Simulation summary

At the DFT (r2SCAN) level, an Al substitutional on Ti in Pb₃LaRhTi₃O₁₂ in R3 shows an acceptor emission bandwidth at RT of 0.46 eV.
According to DFT (r2SCAN), 2H-AlP has a density of 2.34 g/cm^3, a signed distance to the hull of all other phases (positive above) of 5 meV atom⁻¹ and a cohesive energy (E_coh) of 4.24 eV/atom. In the lab, AlP (F-43m) shows a cohesive energy of 4.26 eV per atom. In the lab, AlP (zincblende, F-43m) shows a density of 2.38 g/cm³.
According to DFT (r2SCAN), Rh5AgSn2 in Pbam has a r²SCAN adsorption energy of H₂O of -0.41 eV, a r²SCAN adsorption energy of NH₃ of -0.87 eV and a r2SCAN adsorption energy difference (H₂O minus NH₃) of 0.45 eV.
According to DFT-PBEsol, Ti3Ga2B4 in P-6m2 has a density of 5.29 g/cm^3, a signed distance to the hull of all other phases (positive above) of 79 meV atom⁻¹ and an electronic density of states at the Fermi level N(EF) of 0.42 per eV per atom.
At the r²SCAN+rVV10 level, a neutral missing Sb atom in Rb₂ZrSb₂Te₆ in C2/m shows a M_tot(with vacancy) − M_tot(pristine) of 0.00 Bohr magnetons.
According to HSEsol, AgPb₇Al₁₆Se₁₆S₁₆ in P2 has a density of 4.67 g/cm^3.
At the r²SCAN+rVV10 level, CuVO2(OH)2 in C2/c shows a mean atomic volume of 9 Å³/atom.
According to r²SCAN+U, FeO in I-4m2 has a maximum atomic magnetic moment μ_max of 3.30 Bohr magnetons, a volume magnetization μ0M of 0.00 T and an energy of the lowest non-ferromagnetic order relative to the ferromagnetic state of -127 meV per magnetic atom. When FeO (Fm-3m) is measured, the ordered moment is 4.03 μB (for Fe, for the composition Fe₀.₉₉O, at 8 K, by neutron diffraction, on a powder).